Simulation summary

formula & symmetry & case & functional & remark & result & measured \\
\hline
zinc telluride & - & - & GGA-PBE & - & atomic volume 29.5 Å^3/atom & volume = 28.22 Å³/atom (diffraction) \\
boron monophosphide & P-6m2, No. 187 & - & rev-vdW-DF2 & - & unit-cell edge length a 3.213 Å; cell length c 7.112 Å; density 2.183 g/cm³; mean nearest-neighbor separation 1.855 Å; average interlayer spacing 3.556 Å & BP (F-43m): density = 2.9 g/cm³ \\
Se4 Sn1 Ti1 & P3m1, No. 156 & Cr substituting for Sn, 1 in 4 & PBE+rVV10L+U & doubtful: the moment doesn't fit the electron count, so bands are partly filled on this k-mesh & net spin magnetic moment per cell 2.554 Bohr magnetons; maximum spin magnetic moment on a single atom 3.231 Bohr magnetons & - \\
Ag1 Bi1 Br2 Cs2 I4 & I4/mmm, No. 139 & - & PET-OMAD-S (machine-learned potential) & - & atomic volume 39.9 Å^3/atom & - \\